First-principles data

- WCu3Si8P12 (P1): DFT-r2SCAN V/N 18 Å³ per atom
- Sb (Pm-3m), no spin: r2SCAN+rVV10 V/N 29 Å³ per atom; vs experimental value: Sb (Pm-3m): volume = 31.55 Å³/atom (diffraction)
- CsLaCdSe3 (Cmcm): r2SCAN+rVV10 V/N 33 Å³ per atom
- LuCuTe2 (P3m1): r2SCANh V/N 27 Å³ per atom